Computed values

We ran r2SCAN+rVV10 on LaAl3Te6 (space group C2/c, #15) and found that its density is 4.95 g/cm³ and its cohesive energy is 3.91 eV/atom.
In experiments on TlInS2 (monoclinic layered, C2/c), the smallest direct gap is 2.28 eV (300 K, optical measurements). When TlSe-type TlInS2 is calculated with r2SCAN, the calculated least direct gap is 1.24 eV.
We ran r2SCAN on the (104) facet of Sm2MoMn3Si4 (space group P-4m2, #115) and found that its surface energy is 1.6 J/m2.
We ran r2SCAN on Sc3Pt4In (space group Pmma) and found that its volume is 18 Å³/atom.